DFT results

Experiment gives AgAlSe2 (I-42d) a = 5.968 Å. LAK predicts that chalcopyrite AgAlSe2 (I-42d, #122) has a lattice constant a of 6.130 Å and a lattice parameter c of 10.987 Å. In experiments on Au2HfAl (Fm-3m), a = 6.55 Å (Cu2AlMn type, from two-phase alloy of this nominal composition, X-ray powder diffraction). r²SCAN gives Au2HfAl (Fm-3m, #225) a lattice constant a of 6.570 Å. Measurements on Sc (P63/mmc) find a = 3.309, c = 5.268 Å (α, 298 K). LAK predicts that hcp Sc has a lattice constant a of 3.315 Å and a lattice parameter c of 5.398 Å. When KBH4 (P42/nmc) is measured, a = 4.684, c = 6.571 Å (low-temperature tetragonal, below 197 K). optB86b-vdW gives β-KBH4 a lattice constant a of 4.653 Å and a lattice parameter c of 6.518 Å. Experimentally, NiNb2O6 (Pbcn) has a = 14.023, b = 5.677, c = 5.018 Å (columbite, orthorhombic, 300 K, Pbcn setting, powder XRD, on the paper's own axes). GGA-PBE predicts that NiNb2O6 (Pbcn) has a lattice constant a of 14.119 Å, a unit cell dimension b of 5.745 Å and a lattice parameter c of 5.054 Å. Measurements on CuCl2 (C2/m) find a = 6.904, b = 3.3, c = 6.824 Å (298 K, powder X-ray diffraction, on the paper's own axes). PBE+D3 gives tolbachite (CuCl2) (C2/m, #12) a lattice constant a of 6.919 Å, a unit cell dimension b of 3.292 Å, a lattice parameter c of 6.668 Å and an angle β between lattice vectors a and c of 120.99 degrees. As measured, GeSe (Pnma) has a = 10.842, b = 3.839, c = 4.395 Å (295 K, powder XRD, on the paper's own axes). HSEsol predicts that α-GeSe (Pnma) has a lattice constant a of 10.746 Å, a unit cell dimension b of 3.797 Å and a lattice parameter c of 4.407 Å. Measurements on CaBi2 (Cmcm) find a = 4.697, b = 17.069, c = 4.613 Å (diffraction, on the paper's own axes). r²SCAN gives CaBi2 (Cmcm, #63) a lattice constant a of 4.784 Å, a unit cell dimension b of 17.467 Å and a lattice parameter c of 4.490 Å. Experiment gives HoIr (Pm-3m) a = 3.383 Å (diffraction). HSEsol predicts that HoIr (Pm-3m, #221) has a lattice constant a of 3.353 Å. Experiment gives IrS2 (Pnma) a = 19.791, b = 3.567, c = 5.624 Å (diffraction, on the paper's own axes). BLYP gives IrS2 (Pnma, #62) a lattice constant a of 20.564 Å, a unit cell dimension b of 3.666 Å and a lattice parameter c of 5.810 Å. rVV10 predicts that Y5Pb3 (P6_3/mcm, #193) has a lattice constant a of 9.113 Å and a lattice parameter c of 6.663 Å. Experiment gives Ca2CuO3 (Immm) a = 3.259, b = 3.779, c = 12.239 Å (diffraction, on the paper's own axes). LDA predicts that Ca2CuO3 (Immm) has a lattice constant a of 3.181 Å, a unit cell dimension b of 3.727 Å and a lattice parameter c of 11.866 Å. In the lab, LiLuF4 (I41/a) shows a = 5.132, c = 10.59 Å (scheelite type). r2SCAN+D3 predicts that LiLuF4 (I41/a) has a lattice constant a of 5.089 Å and a lattice parameter c of 10.488 Å. Experiment gives CsVO3 (Pbcm) a = 5.393, b = 12.249, c = 5.786 Å (diffraction, on the paper's own axes). GGA-PBE gives CsVO3 (Pbcm, #57) (remark: it relaxed far from the starting structure) a lattice constant a of 5.950 Å, a unit cell dimension b of 13.385 Å and a lattice parameter c of 5.746 Å. In the lab, Ni2TiAl (Fm-3m) shows a = 5.872 Å (Cu2MnAl type). HSEsol predicts that Ni2TiAl (Fm-3m) has a lattice constant a of 5.795 Å. In the lab, YCu (Pm-3m) shows a = 3.476 Å (CsCl type, 298 K). GGA-PBEsol gives B2 YCu a lattice constant a of 3.425 Å. As measured, MnNb2O6 (Pbcn) has a = 14.424, b = 5.761, c = 5.084 Å (diffraction, on the paper's own axes). GGA-PBE predicts that columbite MnNb2O6 has a lattice constant a of 14.447 Å, a unit cell dimension b of 5.823 Å and a lattice parameter c of 5.098 Å. When ZnSeO3 (Pbca) is measured, a = 6.225, b = 11.976, c = 7.188 Å (diffraction, on the paper's own axes). GGA-PBEsol predicts that ZnSeO3 (Pbca) has a lattice constant a of 6.200 Å, a unit cell dimension b of 11.925 Å and a lattice parameter c of 7.268 Å. Experimentally, TiOCl (Pmmn) has a = 3.786, c = 8.045 Å (orthorhombic undistorted, diffraction, on the paper's own axes). rev-vdW-DF2 predicts that TiOCl (Pmmn, #59) has a lattice constant a of 3.237 Å, a unit cell dimension b of 3.997 Å and a lattice parameter c of 7.508 Å. Measurements on LaGaO3 (Pnma) find a = 5.492 Å (295 K, diffraction, on the paper's own axes). rev-vdW-DF2 predicts that orthorhombic LaGaO3 has a lattice constant a of 5.535 Å, a unit cell dimension b of 7.827 Å and a lattice parameter c of 5.538 Å. Experiment gives NaCrSi2O6 (C2/c) a = 9.579, b = 8.722, c = 5.267 Å (single crystal, 297 K, single-crystal X-ray diffraction, on the paper's own axes). HSE predicts that kosmochlor (NaCrSi2O6) has a lattice constant a of 9.604 Å, a unit cell dimension b of 8.720 Å, a lattice parameter c of 5.288 Å and an angle β between lattice vectors a and c of 107.86 degrees. Experiment gives HfAl2 (P63/mmc) a = 5.244 Å (MgZn2 type (C14)). BEEF-vdW gives C14 HfAl2 (P6_3/mmc, #194) a lattice constant a of 5.247 Å and a lattice parameter c of 8.688 Å. Measurements on U3Si (I4/mcm) find a = 6.03, c = 8.7 Å (SiU3 type). r2SCAN+D3 predicts that tetragonal U3Si has a lattice constant a of 5.928 Å and a lattice parameter c of 8.503 Å. Experimentally, K2CrO4 (Pnma) has a = 5.92 Å (oP28, on the paper's own axes). r2SCAN+D4 gives tarapacaite (K2CrO4) a lattice constant a of 7.608 Å, a unit cell dimension b of 5.817 Å and a lattice parameter c of 10.301 Å.